Computed values

A15 RhCr3 / r²SCAN+SOC / volume 12.1 Å³ per atom
PbTa5C3Ge3 [P3m1] / PBEsol / volume 17.7 Å³ per atom
Nb3Hf2Te4 [Cm, monoclinic] / PBEsol / volume 22.1 Å³ per atom
W2CoNi2Si4 [P3m1] / HSE06 / volume 13.8 Å³ per atom
PbTl2Br4 [C2/m, monoclinic], -2.4% uniaxial strain along [100] / mBEEF / volume 38.0 Å³ per atom
scandium(III) telluride [Fddd, orthorhombic] / vdW-DF3-opt2 / volume 29.1 Å³ per atom [experimental value: volume = 29.41 Å³/atom (298 K, diffraction)]
GaZnAgS3 [Cm, monoclinic], +1% biaxial strain in the (001) plane / HSE06 / volume 21.3 Å³ per atom
Mg6Si2NF [Fm-3m, cubic], -1.6% biaxial strain in the (111) plane / B3LYP / volume 15.4 Å³ per atom
BaCdPt [P4/nmm] / PBEsol / volume 26.3 Å³ per atom
HfScZn4 [P63mc] / PBEsol / volume 15.9 Å³ per atom
Cr4BC [I422, tetragonal], +1.6% biaxial strain in the (001) plane / r2SCAN / volume 9.2 Å³ per atom
ordered Al2Sn0.5Ge0.5Te [I-4, tetragonal] / MACE-MPA-0 (machine-learned potential) / volume 28.9 Å³ per atom
Nb2CoCu [I4/mmm], -1.5% uniaxial strain along [110] / PBEsol / volume 14.0 Å³ per atom
HfCu2P2 [P-3m1, trigonal] / r2SCAN / volume 15.2 Å³ per atom
MnBSi [P2_1/m, monoclinic] / PET-OMat-S (machine-learned potential) / volume 10.0 Å³ per atom
IrZrAs [P4/nmm, tetragonal] / PET-OMat-S (machine-learned potential) / volume 20.5 Å³ per atom
AlGa4AgSe8 [P-42m, tetragonal] / PBEsol / volume 24.2 Å³ per atom
AtBr2F [Cmc2_1, orthorhombic] / rVV10 / volume 28.9 Å³ per atom
HfMgN2 [P3m1, trigonal], -0.5% biaxial strain in the (11-20) plane / HSE06 / volume 12.3 Å³ per atom
K3SF [Pm-3m, cubic] / PBEsol / volume 25.0 Å³ per atom
VTaO5 [Pmc2_1, orthorhombic] / PBEsol / volume 15.5 Å³ per atom [experimental value: VTaO5 (Pnma): volume = 16.19 Å³/atom (diffraction)]
PbCuYS3 [P2_1/m, monoclinic] / SG4 / volume 20.7 Å³ per atom
Cu3Al5 [C2/m], at 4 GPa / PBEsol / volume 13.6 Å³ per atom
Zn3NaKO4 [Cm, monoclinic] / r2SCAN / volume 13.4 Å³ per atom